First-principles data

With SevenNet-0+D3(BJ) (machine-learned potential), we obtain for AlB2N3 (P-6m2, no. 187) (at 6 GPa) (remark: doubtful: it relaxed to a cell whose proportions differ from the given one's by over 8%) a volume of 8.8 Å3/atom.

As measured, unstrained Si3N4 (P63/m) has a volume of 10.40 Å³/atom (295 K, diffraction). Calculations on beta-trisilicon tetranitride (-1.6% isotropic strain within the (0001) plane) with r2SCAN yield a volume of 10.1 Å3/atom.

With PBEsol, we obtain for MgPtAgGa intermetallic (F-43m, no. 216) a volume of 15.9 Å3/atom.

With MACE-MPA-0 (machine-learned potential), we obtain for lead tin titanium oxide (Pb2SnTiO6) (P4/mmm, no. 123) a volume of 13.2 Å3/atom.